With rVV10, we obtain for a neutral Cl interstitial in beta-MgCl2 (P-3m1) (under +1% of biaxial strain in the (0001) plane, 72-atom cell) a maximum host-atom displacement of 0.320 angstrom.

Calculations on a substitutional bismuth impurity at the selenium site (Bi_Se) in a sheet of NbSSe (1 in 12) with DFT-PBEsol (remark: doubtful: the average over energy may be far from the value at the Fermi level itself, and can even change the other way) yield a near-Fermi-level density of states (DOS, window half-width ≈ 0.4 eV) of 0.643 states/eV per atom.

With PET-OMat-S (machine-learned potential), we obtain for a substitutional lead impurity at the aluminum site (Pb_Al) (site 2 of 5) in Al7Cu (P2/m) (1 in 28) a substitution energy of 1.59 eV.

With DFT-r2SCAN, we obtain for N2WZr (P-6) a mass density of 10.69 g/cm3, a nearest-neighbor distance averaged over all atoms of 2.102 angstrom, a lattice parameter a of 5.273 angstrom, a lattice constant c of 5.863 angstrom and a mean separation ⟨d⟩ between zirconium and its 3 closest neighbors of 2.195 angstrom.

Calculations on a neutral gold vacancy (V_Au) (3-fold site) in Au2P2Pb (Cmcm) (30-atom cell, from the pure elements) with DFT-PBEsol yield a ΔEf of 0.77 eV.

With DFT-PBE, we obtain for AlCu2In3Ni2 (I4mm) a calculated E_gap of 0.00 eV.

Calculations on a substitutional lead impurity at the gallium site (Pb_Ga) in Al2GaInO6 (R3) (1 in 4) with DFT-HSE06 yield a calculated max. energy gap near EF of 1.757 eV, a calculated highest occupied to lowest unoccupied eigenvalue gap of 0.938 eV, a net spin magnetic moment per cell of 0.988 μB and a maximum local spin moment of 0.271 μB.

Calculations on neutral interstitial bismuth (Bi_i) in bismuth tellurochloride (P6_3mc) (under -1% of biaxial strain in the (0001) plane (on the ordered crystal's own axes), 24-atom cell) with DFT-HSE06 yield a calculated highest occupied to lowest unoccupied eigenvalue gap of 0.361 eV, a net spin magnetic moment per cell of 0.999 μB and a maximum local spin moment of 0.394 μB.

Calculations on hcp Cd (P63/mmc) with DFT-r2SCAN yield a near-Fermi-level density of states (DOS, window half-width ≈ 0.2 eV) of 0.241 states/eV per atom and an avg. Fermi velocity vF of 12.78 10⁵ m/s.

With SevenNet-0+D3(BJ) (machine-learned potential), we obtain for a neutral tungsten vacancy (V_W) (next to 6 S) in MoS3TeW (P3m1) (36-atom cell, from the pure elements) (remark: doubtful) a ΔEf of 4.39 eV.

With DFT (LDA), we obtain for Ba2ZrRuO6 (C2/m) (remark: doubtful: it includes the strain energy of another functional's geometry) a formation enthalpy of -2.71 eV/atom.

Calculations on a (001)-oriented surface of tetragonal rutile vanadium dioxide (7.1 Å film) with DFT-PBEsol yield a WF of 4.87 eV. Measurements on VO2 (P21/c) find a work function of 4.81 eV.

Calculations on the (001) surface of Ta2WSi6 (C222) (19.6 Å film) with PW91 yield a WF of 4.06 eV.

Calculations on a (11-20)-oriented surface of CNNb2 (P3m1) (9.8 Å film) with DFT-PBE (remark: doubtful: it includes the strain energy of another functional's geometry) yield a surface formation energy of 1.46 J/m^2.

Calculations on a neutral O vacancy (site 5 of 8) in ZrTi3O8 (Pm) (24-atom cell) with DFT-PBEsol yield a mean outward relaxation of the nearest neighbours around the defect of -0.041 angstrom and a maximum host-atom displacement of 0.358 angstrom.

Calculations on FeLaSi (P4/nmm) with DFT-PBE yield a near-Fermi-level density of states (DOS, window half-width ≈ 0.2 eV) of 0.889 states/eV per atom.

With GFN1-xTB (tight binding), we obtain for a neutral Si-on-Ge antisite (site 3 of 5) in SiGe (Cm) (30-atom cell) a calculated max. energy gap near EF of 0.313 eV and a calculated highest occupied to lowest unoccupied eigenvalue gap of 0.313 eV. In experiments on Si0.5Ge0.5 (alloy, amorphous), the optical gap is 1.45 eV (film, hydrogenated a-Si,Ge:H, about 50 at.% Ge, glow discharge, Tauc plot).

With DFT-r2SCAN, we obtain for ordered ZnTe0.5Se0.5 (P-4m2) an ε(0) of 10.2.

With MS2, we obtain for a neutral aluminum vacancy (V_Al) (4-fold site) in Al2CTe (R3m) (28-atom cell) (remark: doubtful: the moment doesn't fit the electron count, so bands are partly filled on this k-mesh) a net spin magnetic moment per cell of 1.2 μB and a maximum local spin moment of 0.207 μB.

With DFT-r2SCAN, we obtain for Ir2PdPtSi4 (Pm) a near-Fermi-level density of states (DOS, window half-width ≈ 0.4 eV) of 0.171 states/eV per atom.

With DFT-PBEsol, we obtain for a (110)-oriented surface of GaLi2Rh (F-43m) (6.3 Å film) (remark: doubtful) a near-Fermi-level density of states (DOS, window half-width ≈ 0.2 eV) of 0.222 states/eV per atom.

With r²SCAN+rVV10, we obtain for a (10-10)-oriented surface of CoPd (R-3m) (3.9 Å film) a near-Fermi-level density of states (DOS, window half-width ≈ 0.2 eV) of 0.700 states/eV per atom, a degree of spin polarisation around EF of -58.72 % and a maximum local spin moment of 2.230 μB.

With optB88-vdW, we obtain for BiGeSbTe4 (R3m) (remark: without LO-TO splitting) a highest-frequency Γ mode without LO–TO splitting of 168 1/cm.

Calculations on a (001)-oriented surface of CN2Zr3 (Immm) (9.8 Å film) with DFT-PBE yield a near-Fermi-level density of states (DOS, window half-width ≈ 0.2 eV) of 0.412 states/eV per atom.

With PET-MAD-S 1.6 (machine-learned potential), we obtain for Pb substituting for Sn in Si2GeSn (P-6m2) (1 in 8) a substitution energy of 0.62 eV.

Calculations on GePdPt3Si3 (Pm) with LAK yield a near-Fermi-level density of states (DOS, window half-width ≈ 0.4 eV) of 0.253 states/eV per atom.

Calculations on Ge2MgO4Sn (Amm2) with DFT (LDA) yield a V/N of 14.9 Å3/atom.

Calculations on a (10-11)-oriented surface of Ni3Sn-type Mg0.75Cd0.25 (11.0 Å film) with DFT-PBEsol (remark: doubtful) yield a near-Fermi-level density of states (DOS, window half-width ≈ 0.2 eV) of 0.500 states/eV per atom.

With PET-OMAD-S+D3(BJ) (machine-learned potential), we obtain for Bi3SbTe6 (Cm) a formation enthalpy of -0.19 eV/atom.

With SCC-DFTB (tight binding), we obtain for neutral interstitial silicon (Si_i) in open-framework silicon (Si24) (Cmcm) (36-atom cell, from the pure elements) a ΔEf of 3.24 eV.

With MACE-MPA-0 (machine-learned potential), we obtain for HfO2 (Pca21) a V/N of 11.2 Å3/atom. Experiment gives HfO2 (P21/c) a volume of 11.53 Å³/atom (diffraction).

Calculations on a (100)-oriented surface of HfNi2Si2 (I4/mmm) (5.6 Å film) with DFT-PBEsol yield a surface formation energy of 2.51 J/m^2.